DFT results

In experiments on KYS2 (R-3m), the volume is 25.54 Å³/atom (293 K, diffraction). Calculations on KYS2 (R-3m) with PBE yield an atomic volume of 26.1 Å³/atom.
Experimentally, unstrained KLaS2 (R-3m) has a volume of 28.79 Å³/atom (300 K, diffraction). Calculations on potassium lanthanum sulfide (R-3m, rhombohedral) (+4.5% equibiaxial strain in (0001)) with PBEsol yield an atomic volume of 29.6 Å³/atom.
Calculations on Sc2InYN4 (R-3m, rhombohedral) with PBEsol yield an atomic volume of 12.3 Å³/atom.
Calculations on Al3AsSb2 (P3m1, trigonal) (under uniaxial strain of -1.5% in the [0001] direction) with PET-OMAD-S (machine-learned potential) yield an atomic volume of 26.8 Å³/atom.